LiH2PO2 (C2/m): calculated and measured properties

Volume: calculated: PBE+D3(BJ) 12 Å³/atom; r2SCAN+D4 12.28 Å³/atom; r2SCAN+rVV10 12.17 Å³/atom; rev-vdW-DF2 12.84 Å³/atom; PBE+D4 12.44 Å³/atom | lab: 12.86 Å³/atom (293 K, diffraction)